Calculated properties

With GW (G0W0 from LDA), we obtain for ZrTiO4 (P-4m2) a calculated VBM–CBM gap of 3.86 eV. Measurements on ZrTiO4 (alloy, Pbcn) find a band gap of 3.65 eV (diffuse reflectance at room temperature).

With PBE, we obtain for Pb5CdTe6 (C2/m) (+3% uniaxial strain along [010]) a calculated VBM–CBM gap of 0.64 eV.

With rSCAN, we obtain for fluorite-type CoSi2 (Fm-3m) (at 6 GPa) a calculated VBM–CBM gap of 0.00 eV.

Calculations on B2 HgLi (-1.5% uniaxial strain parallel to [110]) with rVV10 yield a calculated VBM–CBM gap of 0.00 eV.

Calculations on a nanosheet of BiSbS3 with LDA yield a calculated VBM–CBM gap of 0.55 eV.

With PBEsol, we obtain for Li2Mg2CO (R3m) (at 3 GPa) a calculated VBM–CBM gap of 0.00 eV.

With PBE, we obtain for RuW7 (Im-3m) (+1.6% uniaxial strain along [111], other dimensions held) a calculated VBM–CBM gap of 0.00 eV.

Calculations on half-Heusler SnPtTi ((001) plane strained biaxially by +3%) with HSE06 yield a calculated VBM–CBM gap of 1.12 eV.